1. spinel Al2HgSe4: HSE06 calculated electronic band gap 1.40 eV
2. orthorhombic terbium magnesium nickel hydride (TbMgNi4H4) in Pmn2_1: r2SCAN (remark: 4f moments left out) total magnetic moment per atom 0.00 μB/atom
3. ZnC2O4 in P21/c: the Bethe-Salpeter equation (on r2SCAN's bands) total oscillator strength per unit volume of the lowest-energy bright exciton 0.13 per nm³, singlet–triplet energy gap ΔE_ST 292.0 meV, f_osc (first bright exciton, optimal polarization) 0.4 per nm³, S_1 exciton binding energy (BSE) 1.802 eV, energy offset ΔE of the lowest optically bright exciton from the lowest singlet state 334 meV, offset above S_1 of the lowest singlet exciton that is not optically dark 0.000 meV
4. tetragonal magnesium ruthenium germanide (MgRuGe) in I4mm: PBEsol bulk resistivity at room temperature 40.0 uOhm cm
5. In3I2Cl in Cmcm: r2SCAN+rVV10 ρ_calc 5.19 g/cm³, formation energy ΔE_cp relative to the most competing phases 17 meV/atom, atomisation energy per atom 2.69 eV per atom
6. orthorhombic TlLi2BO3 in Pmmn: r2SCAN effective mass of electrons 0.54 m0
7. orthorhombic Cu4KTe4Se in Immm: r2SCAN total magnetic moment per atom 0.00 μB/atom
8. trigonal Al3MgTe4I in P-3m1: r2SCAN+rVV10 E_f -0.65 eV per atom
9. hexagonal molybdenum manganese gallium carbide (MoMnGaC) in P6_3mc: r2SCAN E_f -0.14 eV per atom
10. B2 TlMg in Pm-3m: r2SCAN+rVV10 mean atomic volume 23.5 Å3/atom [observed: volume = 23.88 Å³/atom (diffraction)]
11. Mn2RuRh in Fm-3m: r2SCAN E_f -0.25 eV per atom
12. monoclinic thallium molybdenum oxide (Tl2MoO4) in C2: DD-r2SCANH with spin-orbit coupling DD-r²SCANH E_g(min. direct) − E_g(fundamental) 0.20 eV
13. monoclinic potassium copper gold arsenide (K3CuAu2As2) in C2/m: r2SCAN E_f -0.53 eV per atom
14. rhombohedral ordered SnBr1.5Cl1.5 in R3: r2SCAN+rVV10 highest Γ-point phonon frequency without LO–TO splitting 277 1/cm, position of the strongest Raman peak between 150 and 450 cm⁻¹ 194 1/cm, scattering efficiency S of the strongest band at Raman shifts from 150 to 450 cm⁻¹ 2306.4 10⁻⁹ per cm and steradian, total Raman dS/dΩ (non-LO modes, 150–450 cm⁻¹) 3499.6 10⁻⁹ per cm and steradian, area of the strongest Raman peak at 150–450 cm⁻¹ normalized to the total area above 50 cm⁻¹ (LO phonons omitted) 33 %
15. orthorhombic praseodymium rhenium boride (PrRe2B2) in Fddd: PBEsol constant-volume pressure rise per kelvin at 300 K from DFT-PBEsol 2.90 MPa/K, absolute value of the mean linear thermal expansion coefficient at 300 K (PBEsol) 5.0 ppm/°C
16. monoclinic S3O8 in Cm: HSE06 calculated smallest direct band-gap energy E_g,dir 6.61 eV
17. Y3AlN in Pm-3m: r2SCAN bulk resistivity at room temperature 25.5 uOhm cm
18. NdSbTe in P4/nmm: PBEsol, quasi-harmonic to first order average α_L (PBEsol, 300–1000 K) 12.2 ppm/°C, PBEsol coefficient of linear thermal expansion (CLTE) at 300 K, averaged over the three axes 12.0 ppm/°C, Grüneisen γ (PBEsol, 300 K) 1.65, isochoric thermal pressure coefficient at 300 K calculated with the PBEsol functional 2.32 MPa/K
19. LiSc2O3 in P-3m1: PBEsol ρ_calc 3.91 g/cm³, D(E_F) 0.22 per eV per atom
20. rhombohedral ThCa2As2Br2 in R-3m: r2SCAN+rVV10 total magnetic moment per atom 0.00 μB/atom
21. monoclinic strontium yttrium niobium oxide (Sr2YNbO6) in P2_1/c: r2SCAN, of the electrons alone, at long wavelengths optical refractive index 2.057, Δn 0.010
22. monoclinic MgPH in C2: GW (G0W0@r2SCAN) calculated electronic band gap 3.48 eV
23. LuHfPb in P4/nmm: r2SCAN total magnetic moment per atom 0.00 μB/atom
24. trigonal Na2ZrO6H6 in P-3: r2SCAN+rVV10 mean atomic volume 9.4 Å3/atom